First-principles data

NiAg4Al5 intermetallic (space group P3m1) was studied in PBEsol+DMFT, where its maximum long-time d-shell magnetic moment in the paramagnetic phase equals 0.052 μB, its highest instantaneous on-site magnetic moment of the d electrons equals 0.928 μB and its ratio of the quasiparticle effective mass to the band mass equals 1.038.
Within DFT-PBEsol, Au2HgSiSe3Te (space group Cm) is found to have an average Au-site bond length (4 nearest neighbors) of 2.684 angstrom.
Si3NbO8 (space group Cmmm) was studied in DFT-PBEsol, where its density of electronic states g(E) within roughly 0.4 eV on either side of the Fermi level equals 0.114 states/eV per atom.
Ge8Bi2AsP3 (space group Pm) was studied in MACE-MPA-0 (machine-learned potential), where its average volume per atom equals 21.3 Å^3/atom.
Within DFT-r2SCAN, hexagonal WC (+1.5% biaxial strain in the (11-20) plane) is found to have an average volume per atom of 10.6 Å^3/atom. Experiment gives unstrained WC (P-6m2) a volume of 10.38 Å³/atom (diffraction).
yttrium palladium copper silicide (YPd4Cu2Si) (space group R-3m) (-0.75% biaxial strain in the (0001) plane) was studied in DFT-PBEsol, where its density of electronic states g(E) within roughly 0.2 eV on either side of the Fermi level equals 0.464 states/eV per atom, its strain energy E_s equals 1.225 meV atom⁻¹ and its direction-averaged in-plane stress σ_ip (positive for tension) equals -1.820 GPa.
Rn (space group Im-3m) (at 1.5 GPa) was studied in PET-MAD-S 1.6+D3(BJ) (machine-learned potential), where its average volume per atom equals 54.8 Å^3/atom.
Within DFT-PBEsol, copper indium sulfide (Cu3InS6) (space group Cmmm) is found to have an average volume per atom of 17.8 Å^3/atom.
LuCuO3 (space group Pbcm) was studied in DFT-r2SCAN, where its largest Lu–ligand distance in the first coordination shell equals 2.448 angstrom.
Within DFT-HSE06, scandium iron antimonide (ScFeSb) (space group P6_3mc) (spins ferromagnetic) (remark: doubtful: it includes the strain energy of another functional's geometry) is found to have a formation energy of -0.52 eV/atom.
AgCd5 (space group I4/mcm) was studied in DFT-PBEsol, where its density of electronic states g(E) within roughly 0.4 eV on either side of the Fermi level equals 0.308 states/eV per atom.
Within r2SCAN+D3(BJ), C7H7ClO4 (space group P-1) (remark: doubtful) is found to have a hole conductivity effective mass (directional harmonic mean) of 5.104 m_e.
Within PET-OMat-S (machine-learned potential), NiAgAl5 intermetallic (space group R3m) is found to have a polycrystalline shear modulus in the Voigt-Reuss-Hill approximation of 29.81 GPa, a Hill-averaged Young's modulus of 80.55 GPa, a c11 of 128.0 GPa, a c12 of 69.82 GPa, a c13 of 68.56 GPa and a c33 of 142.6 GPa.
Ti2AlC MAX phase (space group P63/mmc) (+2% uniaxial strain along [0001], other dimensions held) was studied in DFT-r2SCAN, where its ⟨d_NN⟩ equals 2.314 angstrom, its shortest Al nearest-neighbour distance equals 2.933 angstrom and its largest Al–ligand distance in the first coordination shell equals 3.055 angstrom.
Within DFT-PBEsol, a free-standing 2D crystal of tungsten molybdenum rhenium sulfide (WMo2ReS8) (+2% uniaxial strain along a shortest lattice vector, other dimensions held) is found to have a density of electronic states g(E) within roughly 0.2 eV on either side of the Fermi level of 0.479 states/eV per atom, a strain energy E_s of 0.903 meV atom⁻¹ and a uniaxial stress as force per unit width (positive for tension) of 0.909 N/m.
lanthanum iridium oxide (La6IrO12) (space group R-3) (+3% biaxial strain in the (0001) plane) was studied in DFT-PBEsol, where its largest local magnetic moment (spin contribution) equals 1.536 μB, its strain energy E_s equals 17.70 meV atom⁻¹ and its direction-averaged in-plane stress σ_ip (positive for tension) equals 5.892 GPa.
Ba2AlPbS6 (space group P4/mmm) was studied in DFT-PBEsol, where its reflectivity R(λ = 589 nm) equals 17.41 %, its n at 589 nm equals 2.200, its 589 nm extinction coefficient equals 0.644, its n at 193 nm equals 1.612 and its 193 nm extinction coefficient equals 1.784.
Within DFT-PBEsol, cesium indium fluoride (Cs2InF5) (space group P4/mmm) (+1.5% biaxial strain in the (001) plane, other dimensions held) is found to have a strain energy E_s of 0.980 meV atom⁻¹ and a direction-averaged in-plane stress σ_ip (positive for tension) of 0.497 GPa.
Within PET-MAD-S 1.6 (machine-learned potential), Li2LaRh intermetallic (space group Cmcm) is found to have an average volume per atom of 20.8 Å^3/atom.
Zr3NiGe2Si2 (space group Pmm2) (at 15 GPa) was studied in DFT-r2SCAN, where its largest Ni–ligand distance in the first coordination shell equals 2.453 angstrom and its volume change equals -9.473 %.
mercury iodide (HgI) (space group I4/mmm) was studied in rev-vdW-DF2, where its average volume per atom equals 36.0 Å^3/atom. Experimentally, it has a volume of 34.92 Å³/atom (150 K, diffraction).
Within HSE06+D3, HCl (space group Pnma) (at 3 GPa) is found to have an average volume per atom of 15.6 Å^3/atom. Experiment gives HCl (Cmc21) at ambient pressure a volume of 19.77 Å³/atom (diffraction).
Ca5MgTe5S (space group Cm) (-1.5% biaxial strain in the (100) plane) was studied in vdW-DF-cx, where its calculated bandgap energy equals 1.70 eV.
Within DFT-r2SCAN, Cu2NiSn intermetallic (space group P4/mmm) (-3% uniaxial strain along [110]) is found to have an average volume per atom of 13.3 Å^3/atom. Measurements on unstrained Cu2NiSn (Fm-3m) find a volume of 13.26 Å³/atom (diffraction).
Within DFT (LDA), CSe2 (space group Cmce) is found to have an average volume per atom of 24.5 Å^3/atom.
Within GW (G0W0@r2SCAN), ε-Bi2O3 is found to have an E_onset (α = 10 μm⁻¹) of 4.126 eV, a reflectivity R(λ = 589 nm) of 15.85 %, a n at 589 nm of 2.323, a 589 nm extinction coefficient of 0.000, a n at 193 nm of 2.462 and a 193 nm extinction coefficient of 1.533. Experimentally, Bi2O3 (P21/c) has a refractive index of 2.48 (at 580 nm).
Within DFT-PBEsol, Pd3Ag2Bi intermetallic (space group Cmmm) is found to have an average volume per atom of 16.8 Å^3/atom.
H4SnNCl3 (space group R3) was studied in r2SCAN+rVV10, where its B_0 equals 14 GPa.
Ge2Sn7C3 (space group Cm) was studied in N12, where its density of electronic states g(E) within roughly 0.4 eV on either side of the Fermi level equals 0.310 states/eV per atom.
Within DFT-HSE06, FeRh2Al3 intermetallic (space group P4/mmm) is found to have a calculated bandgap energy of 0.00 eV.
Within PET-OMat-S (machine-learned potential), cobalt chromium rhodium selenide (CoCrRhSe4) (space group Cm) is found to have a polycrystalline shear modulus in the Voigt-Reuss-Hill approximation of 37.22 GPa, a Hill-averaged Young's modulus of 96.24 GPa, a Voigt-Reuss-Hill Poisson ratio ν_VRH of 0.293, an aggregate compressional wave velocity V_P of 4.230 km s⁻¹, a v_t (polycrystal) of 2.289 km s⁻¹ and a Debye temperature from elastic constants of 291.9 K.
Within DFT-PBEsol, In2B2NAs3 (space group Amm2) (at 6 GPa) (remark: doubtful) is found to have a density of electronic states g(E) within roughly 0.2 eV on either side of the Fermi level of 0.437 states/eV per atom.